SrLaNaSSe2 (space group Cmcm)
functional: PET-OMAD-S (machine-learned potential)
remark: without LO-TO splitting
highest zone-center phonon frequency: 283 cm-1

Y$_2$SbO$_2$ (space group I4/mmm)
functional: MACE-MPA-0 (machine-learned potential)
bulk modulus: 89 GPa

MgRhCu$_2$ (space group P4/mmm)
functional: DFT (LDA)
formation energy: -0.17 eV/atom

SnTaNbO$_6$ (space group Cm), +0.5% equibiaxial strain in (001)
functional: DFT-r2SCAN
lowest optical phonon at the zone centre (negative if imaginary): -75.57 cm⁻¹

K$_2$PbSnCl$_6$ (space group R3)
functional: DFT-PBEsol
lowest optical phonon at the zone centre (negative if imaginary): 57.03 cm⁻¹
mean electronic relative permittivity: 3.833
long-wavelength refractive index (mean over directions): 1.958
birefringence (extraordinary less ordinary index): -0.012

Au$_4$Ge$_4$Bi$_3$Sb (space group P3m1)
functional: DFT-HSE06
formation energy: 0.14 eV/atom

NbCoGa$_2$ (space group P4/mmm), using the VCoGa$_2$ cell parameters
functional: HISS
net magnetic moment: 0.25 μB/atom

orthorhombic beta-LiAlO$_2$
functional: MACE-MPA-0 (machine-learned potential)
lowest optical phonon at the zone centre (negative if imaginary): 188.9 cm⁻¹

In$_2$SnSe$_5$ (space group P1)
functional: DFT-PBEsol
hole mass (harmonic mean over directions): 0.328 m_e
shear modulus (Hill average): 9.88 GPa
Young's modulus (Hill average): 24.54 GPa
Poisson's ratio (Hill average): 0.242
longitudinal speed of sound in a polycrystal: 2.455 km/s

B19 VPt
functional: DFT-r2SCAN
lattice constant a: 4.383 Å
lattice constant b: 2.683 Å
lattice constant c: 4.779 Å
density: 14.54 g/cm³
mean distance to the nearest neighbour: 2.666 Å
shortest distance from Pt to another atom: 2.666 Å
experiment: a = 4.42 Å (on the paper's own axes)

Mg2Pd (space group I4/mmm), on the lattice of Ti2Pd
functional: DFT-HSE06
theoretical band gap: 0.00 eV

ScAu$_2$Ga$_4$ (space group R$\bar{3}$m)
functional: DFT-r2SCAN
density of states within about 0.2 eV of the Fermi level: 0.270 states/eV per atom

Ba$_2$AsCl (space group R$\bar{3}$m)
functional: PET-OMAD-S (machine-learned potential)
elastic constant C44: 18.17 GPa
Poisson's ratio (Hill average): 0.253
longitudinal speed of sound in a polycrystal: 3.242 km/s
transverse speed of sound in a polycrystal: 1.863 km/s
elastic Debye temperature: 187.6 K

TiGe$_3$O$_8$ (space group C2/m), using the SnGe$_3$O$_8$ cell parameters
functional: DFT-HSE06
theoretical smallest direct gap: 3.605 eV

chalcopyrite CuBSe2 (space group I-42d), -4.5% biaxial strain in the (100) plane
functional: HISS+SOC
volume: 16.0 Å³/atom

In$_3$AlP$_2$As$_2$ (space group Amm2)
functional: DFT-PBEsol
remark: without LO-TO splitting
highest zone-center phonon frequency: 365 cm-1

TiAl$_2$ (space group P2$_1$/m), using the NiAl$_2$ cell parameters
functional: DFT-PBEsol
density of states within about 0.2 eV of the Fermi level: 0.785 states/eV per atom
Drude plasma energy (mean over directions): 4.379 eV
resistivity times mean free path, ρλ (mean over directions): 10.10 10⁻¹⁶ Ω m²

K$_2$CaMg$_2$Te$_4$ (space group C2/m)
functional: DFT-PBEsol
static dielectric constant: 10.6

BaAlF$_6$ (space group Fm$\bar{3}$m)
functional: SevenNet-l3i5 (machine-learned potential)
bulk modulus: 52 GPa

InSbO4 (space group Cmcm)
functional: MACE-MPA-0 (machine-learned potential)
volume: 15.2 Å³/atom

BaSrF2 (space group R-3m), +3% biaxial strain in the (0001) plane, other dimensions held
functional: DFT-PBEsol
density of states within about 0.2 eV of the Fermi level: 0.277 states/eV per atom
mean Fermi velocity: 2.620 10⁵ m/s
energy relative to the unstrained cell: 12.43 meV/atom
mean in-plane stress, positive in tension: 2.249 GPa

KTlTeSe$_4$ (space group Cm)
functional: PET-OMat-S (machine-learned potential)
remark: without LO-TO splitting
highest zone-center phonon frequency: 238 cm-1

Hf$_3$ZrRu$_4$Sb$_4$ (space group P$\bar{4}$3m)
functional: PET-MAD-S 1.6 (machine-learned potential)
volume: 20.8 Å³/atom

YOs$_2$GeAs (space group I4mm)
functional: DFT-PBEsol
remark: without LO-TO splitting
highest zone-center phonon frequency: 289 cm-1

Al$_2$GeTe (space group I$\bar{4}$2d), applied [100]–[001] shear of +0.75%
functional: DFT-PBEsol
remark: without LO-TO splitting
highest zone-center phonon frequency: 381 cm-1

Sc$_6$LiCd$_2$Ga$_3$ (space group Immm)
functional: DFT-PBEsol
theoretical band gap: 0.00 eV

Ga$_2$Al$_2$P$_3$Sb (space group R3m), applied [0001]–[1$\bar{1}$00] shear of +4.5%
functional: MACE-MPA-0 (machine-learned potential)
remark: without LO-TO splitting
highest zone-center phonon frequency: 434 cm-1

Cd$_3$Hg$_3$Se$_5$Te (space group P3m1)
functional: DFT-PBEsol
volume: 29.4 Å³/atom

Hf$_2$S (space group P6$_3$/mmc), -1.2% equibiaxial strain in (10$\bar{1}$0)
functional: DFT-r2SCAN
remark: without LO-TO splitting
highest zone-center phonon frequency: 328 cm-1

CdSbP (space group I212121)
functional: DFT-r2SCAN
formation energy: -0.08 eV/atom

SnGeSi$_6$ (space group Pmm2), applied [010]–[001] shear of +4.5%
functional: vdW-DF2
remark: without LO-TO splitting
highest zone-center phonon frequency: 457 cm-1

SrZnInGe$_2$ (space group Imm2)
functional: PET-OMAD-S (machine-learned potential)
lowest optical phonon at the zone centre (negative if imaginary): 47.50 cm⁻¹